Volume: theory against experiment

C4H12CaO10 (P-1). Experiment gives 9.00 Å³/atom (298 K, diffraction). Calculations give 8.54 Å³/atom with r²SCAN+rVV10.

C2O2N2Br2 (P212121). Measurements give 18.27 Å³/atom (90 K, diffraction). Calculations give 17.95 Å³/atom with r²SCAN+rVV10.

AgTeO2(NO3) (Pbcn). Measurements give 13.16 Å³/atom (diffraction). Calculations give 12.72 Å³/atom with r²SCAN+rVV10 and 13.11 Å³/atom with r2SCAN.

LiGaCl3 (Pnma). Measurements give 22.58 Å³/atom (diffraction). Calculations give 22.56 Å³/atom with r2SCAN.

quadruple perovskite TbCu3Fe4O12. Measurements give 10.00 Å³/atom (100 K, diffraction). Calculations give 9.99 Å³/atom with r²SCAN+U.

C3H6N4O (P21/c). Measurements give 9.53 Å³/atom (292 K, diffraction). Calculations give 8.75 Å³/atom with r²SCAN+rVV10.

NbAs2 (C2/m). In the lab it is 18.01 Å³/atom (295 K, diffraction). Calculations give 18.22 Å³/atom with r2SCAN, 18.37 Å³/atom with PBE and 17.75 Å³/atom with HSE06.

AlH2P3O10·2H2O (P2/c). In the lab it is 10.31 Å³/atom (296 K, diffraction). Calculations give 9.9 Å³/atom with r²SCAN+rVV10.

La2Cu2O5 (Pbam). In the lab it is 12.53 Å³/atom (diffraction), 12.44 Å³/atom (10 K, diffraction) and 12.52 Å³/atom (296 K, diffraction). Calculations give 12.2 Å³/atom with PET-MAD-S 1.6 (machine-learned potential), 12.7 Å³/atom with PBE and 12.04 Å³/atom with PBEsol.

C10H10N2 (P21). In the lab it is 9.71 Å³/atom (200 K, diffraction). Calculations give 9.09 Å³/atom with r²SCAN+rVV10.

Na2(C3H6O4SCl)2·H2O (C2/c). Experiment gives 11.29 Å³/atom (293 K, diffraction). Calculations give 10.56 Å³/atom with r²SCAN+rVV10.

buckhornite (Pb2BiAuTe2S3). In the lab it is 26.33 Å³/atom (293 K, diffraction). Calculations give 26.48 Å³/atom with r²SCAN+rVV10.

KBi(IO3)3(OH) (P-1). Experiment gives 15.04 Å³/atom (293 K, diffraction). Calculations give 15.47 Å³/atom with r²SCANh and 15.56 Å³/atom with r2SCAN.

Sr3AlAs3 (Cmce). In the lab it is 28.48 Å³/atom (200 K, diffraction). Calculations give 28.03 Å³/atom with PET-OMAD-S (machine-learned potential), 28.82 Å³/atom with r2SCAN and 29.27 Å³/atom with PBE.

Ba3YbRu2O9 (P63/mmc). Experiment gives 14.31 Å³/atom (diffraction). Calculations give 14.4 Å³/atom with r2SCAN.

Rb2Gd4Cu4S9 (C2/m). Experiment gives 22.10 Å³/atom (diffraction). Calculations give 22.16 Å³/atom with r2SCAN.